Simulation summary

## monoclinic AgRhMg3 (space group C2/c), In_Mg defect (next to 2 Ag, 9 Mg and 3 Rh), 1-in-18 replacement
DFT (r2SCAN) results
density of electronic states g(E) within roughly 0.4 eV on either side of the Fermi level: 0.366 states/eV per atom

## NiAgZn4 (space group C2/m)
OFR2 results
density of electronic states g(E) within roughly 0.2 eV on either side of the Fermi level: 0.306 states/eV per atom

## trigonal Ga6Hf10N(11-20) surface (space group P-31m), 7.9 Å slab
DFT (r2SCAN) results
work function φ: 4.53 eV

## orthorhombic barium monosilicide (BaSi) (space group Pnma)
DFT (PBEsol) results
atomic volume: 29.8 Å³ per atom
expt.: BaSi (Cmcm): volume 30.97 Å³/atom (diffraction)